DFT results

Crystal	Space group	Method	Formation energy [eV/atom]	experiment
Rb4ZrPtBr12	P-3m1	SevenNet-0 (machine-learned potential)	-1.43	-
LaFeO3	Pm-3m	PBEsol	-2.50	LaFeO3 (Pnma): formation enthalpy -1374 kJ/mol (298 K)